Computed values

rev-vdW-DF2 predicts that rhombohedral zirconium disulphide (R-3m) (-2% biaxial strain in the (0001) plane) has a theoretical energy band gap of 0.60 eV. Experiment gives unstrained ZrS2 (C6, P-3m1) a band gap of 1.68 eV (indirect).

LDA gives Ba3CaSe4 (P4/mmm) a V/N of 32.1 Å³/atom.

HISS gives Cd4Hg2S3TeSe2 (Cm) (-3.6% biaxial strain in the (001) plane) a theoretical energy band gap of 0.88 eV.

HISS gives monoclinic Au2Ga2S3Se (C2) a CBM effective mass of 0.19 m_0.

PBEsol gives antifluorite disodium sulfide a theoretical smallest direct gap of 2.418 eV.

r²SCAN gives tetragonal VNb2 (I4/mmm) (on the lattice of VMo2) a lowest zone-centre optic mode frequency (negative when imaginary) of 191.6 cm-1.

optB86b-vdW gives tetragonal platinous sulfide (P4_2/mmc) (-2.4% biaxial strain in the (110) plane, other dimensions held) a lowest zone-centre optic mode frequency (negative when imaginary) of 105.5 cm-1.

HSE06+D3(BJ) predicts that trigonal ZrPtSSe3 (P3m1) (+0.75% biaxial strain in the (0001) plane) has a theoretical smallest direct gap of 0.918 eV, a strain-induced change in total energy of 1.279 meV per atom and a ⟨σ∥⟩ (tension positive) of 1.306 GPa.

r²SCAN gives monoclinic Ba4RhAsCl2 (P2/m) an ω_max(Γ) of the simulation cell of 156.5 cm-1.

MACE-MPA-0 (machine-learned potential) predicts that Ca2O2Cl3 (C2/m) (-2% uniaxial strain along [100]) (remark: doubtful: it relaxed to a cell whose proportions differ from the given one's by over 8%) has a V/N of 22.3 Å³/atom.

PBEsol predicts that PbHg2MgTe4 (I-4) has a C13 of 32.32 GPa, a C33 of 41.45 GPa, a C44 of 1.39 GPa and a Poisson's ratio from the Hill-averaged bulk and shear moduli of 0.458.

HSE06 gives Ti3AuAl2 (P4/mmm) a formation enthalpy of -0.41 eV atom⁻¹.

r2SCAN+SOC gives trigonal GePb2 (P3m1) an electronic DOS in a window of about ±0.4 eV centered on the Fermi energy of 0.226 states/eV per atom.

PBEsol gives TmAgSe2 (P-421m) an electronic DOS in a window of about ±0.2 eV centered on the Fermi energy of 2.032 states/eV per atom, a spin polarisation in the vicinity of the Fermi level of -78.74 % and a maximum local spin moment of 1.544 Bohr magnetons.

HSE06+D3 predicts that orthorhombic RbH2I (Pmmn) (on the lattice of CsH2I) has a lowest zone-centre optic mode frequency (negative when imaginary) of -162.2 cm-1.

DD-r2SCANH predicts that cubic zinc telluride (-1.6% uniaxial strain along [111]) has a theoretical energy band gap of 2.45 eV. When unstrained ZnTe (F-43m) is measured, the band gap is 2.39 eV (2 K).

PBEsol gives rhombohedral Hg2Zn3SSe4 (R3m) a compression modulus of 60 GPa.

r²SCAN gives BaTiAs2O8 (C2/m) a static dielectric constant of 16.7.

HSE06 gives cubic Co2CuAl (Fm-3m) a total magnetic moment per atom of 0.90 μB per atom.

PET-MAD-S 1.6+D3(BJ) (machine-learned potential) predicts that TeAsCl (P63mc) (+1.2% uniaxial strain along [1-100]) has a V/N of 26.9 Å³/atom.

r²SCAN predicts that trigonal Ga4PAs3 (P3m1) (remark: doubtful) has a κph ∥ c at 300 K of 28.97 W/(m·K).

PET-OMat-S (machine-learned potential) predicts that hexagonal cadmium(II) selenide (-1.5% biaxial strain in the (11-20) plane) has a strain-induced change in total energy of 2.846 meV per atom and a ⟨σ∥⟩ (tension positive) of -1.004 GPa.

BEEF-vdW predicts that K2NiF4-type Ca2SiO4 (I4/mmm) (+2% biaxial strain in the (100) plane) has a V/N of 11.3 Å³/atom. When unstrained Ca2SiO4 (P21/c) is measured, the volume is 12.33 Å³/atom (diffraction).

r²SCAN predicts that tetragonal LiLuOS (P4/nmm) (remark: doubtful) has a directionally averaged hole effective mass (harmonic mean) of 0.733 m_0.

r²SCAN gives Ba2BiNbO6 (R-3) (-1% biaxial strain in the (0001) plane) an a of 6.034 Å, a c of 14.87 Å, a crystallographic density Dx of 7.146 g/cm³, an average nearest-neighbour interatomic distance of 2.169 Å, a minimum first-shell coordination distance d_min of O of 1.993 Å and a longest O–neighbour distance in the first coordination sphere of 1.993 Å.

vdW-DF-cx predicts that BeZnS2 (I-42d) has a CBM effective mass of 0.40 m_0.

HSE06 predicts that tetragonal Cu2CaGeTe4 (I-42m) (-2.4% biaxial strain in the (100) plane, other dimensions held) (remark: without LO-TO splitting) has a highest optical phonon frequency at Γ of 250 cm-1.

HSE06 predicts that rhombohedral In3Ga2N5 (R3m) (remark: doubtful: it includes the strain energy of another functional's geometry) has a formation enthalpy of -0.09 eV atom⁻¹.

HSE06 gives rhombohedral Na2HfWO6 (R-3) (remark: doubtful: two programs disagree under PBEsol) a lowest zone-centre optic mode frequency (negative when imaginary) of -27.73 cm-1.

LDA gives monoclinic CuZnInSe3 (Cm) a V/N of 22.7 Å³/atom.

PBEsol+D3 predicts that trigonal BaSr2As2 (P-3m1) has a lowest zone-centre optic mode frequency (negative when imaginary) of 80.54 cm-1.

PBEsol predicts that orthorhombic WAu2 (Immm) has a lowest zone-centre optic mode frequency (negative when imaginary) of 75.99 cm-1.